First-principles data

Calculations on Rh3SbTe5 (Pmn21) with r²SCAN+rVV10 yield a ΔE_f of -0.50 eV atom⁻¹.
Calculations on Li3MnAl3O7 (#160) with r²SCAN+U yield a magnetization M of 0.00 Bohr magnetons per atom.
With derived from r²SCAN and from the RPA on formation and cohesion (on r²SCAN's orbitals), we obtain for Ti6Pt2CN (#148) an unsigned error in the DFT E_form relative to RPA of 0.10 eV atom⁻¹.
Calculations on FeAl2B2 (P4/mbm) with r2SCAN yield a density ρ of 4.58 g/cm3, a formation energy with respect to competing phases of 68 meV/atom, an E_coh of 4.97 eV atom⁻¹ and a total DOS at the Fermi energy of 0.30 per eV per atom.
Calculations on BaCu3SbO5 (#17) with r2SCAN yield a density ρ of 6.00 g/cm3, a formation energy with respect to competing phases of 50 meV/atom, an E_coh of 4.47 eV atom⁻¹ and a total DOS at the Fermi energy of 0.08 per eV per atom.
Calculations on Cs6LiTl5Sn7 (#1) with r2SCAN yield a density ρ of 5.68 g/cm3, a formation energy with respect to competing phases of 50 meV/atom and an E_coh of 2.29 eV atom⁻¹.
With r2SCAN, we obtain for ThTc2O6 (#62) a ΔE_f of -2.46 eV atom⁻¹.
Calculations on CoAuO2 (#166) with r2SCAN yield a density ρ of 10.92 g/cm3, a formation energy with respect to competing phases of -69 meV/atom and an E_coh of 4.38 eV atom⁻¹.
With r2SCAN, we obtain for BaAl2ZrO6 (#2) a magnetization M of 0.00 Bohr magnetons per atom.
Calculations on SrI2 (#62) with r2SCAN yield a B_0 of 16 GPa.
With r2SCAN, we obtain for Tc7SiO24 (#148) a magnetization M of 0.00 Bohr magnetons per atom.
With r2SCAN, we obtain for LiTlGe7 (#215) a ΔE_f of 0.08 eV atom⁻¹.
With r2SCAN, we obtain for VCr2Cu (#11) a calculated band gap of 0.00 eV.
With r2SCAN, we obtain for Sr3LaTa3Nb6Te3O36 (#164) a modulus of rigidity of 80.7 GPa and an elastic modulus of 189 GPa.
With r²SCAN+rVV10, we obtain for PbYbSnTe3 (#156) (remark: with spin-orbit coupling) a formation energy with respect to competing phases of 52 meV/atom.
Calculations on TiW7 (#229) with PBEsol+DMFT at 600 K with a fixed double counting yield a relative DMFT spectral weight of the magnetic ions at the poorer gap edge (taken as 0 for no gap or a gap set by a wide band) of 0.00 %.
As measured, BaMnO3 (P63/mmc) has an ordered moment of 1.31 μB (for Mn, 1.7 K, neutron powder diffraction). With r2SCAN, we obtain for 2H-BaMnO3 (#194) a largest atomic magnetic moment of 2.39 μ_B, a magnetization of 0.00 T and an energetic preference for ferromagnetism over the lowest-lying alternative ordering of -160 meV per magnetic atom.
Calculations on SnSF2 (P-1) with r²SCAN+rVV10 yield a density ρ of 4.06 g/cm3, a formation energy with respect to competing phases of 106 meV/atom and an E_coh of 3.87 eV atom⁻¹.
With r²SCAN+rVV10, we obtain for the CdSe(100) surface (#211) an E_surf of 0.17 J/m^2.
With r²SCAN+U fit to orders, Monte Carlo, we obtain for BaLaFeMoO6 (#11) (transition: Néel) a T_N from exchange constants fitted to spin-configuration energies of 280 K.
With r²SCAN+rVV10, we obtain for Ti2CO2 (P21/m) a volume of 10.5 Å³/atom.
Calculations on the SnNb2SbO7F(100) surface (#4) with r2SCAN (remark: perhaps lowered by a distortion) yield an E_surf of 0.67 J/m^2.
Calculations on Y2Sc4Rh3B6 (#191) with r2SCAN yield a volume of 13.7 Å³/atom.
With r2SCAN, we obtain for Ba2LaAg2 (#51) a ΔE_f of -0.20 eV atom⁻¹.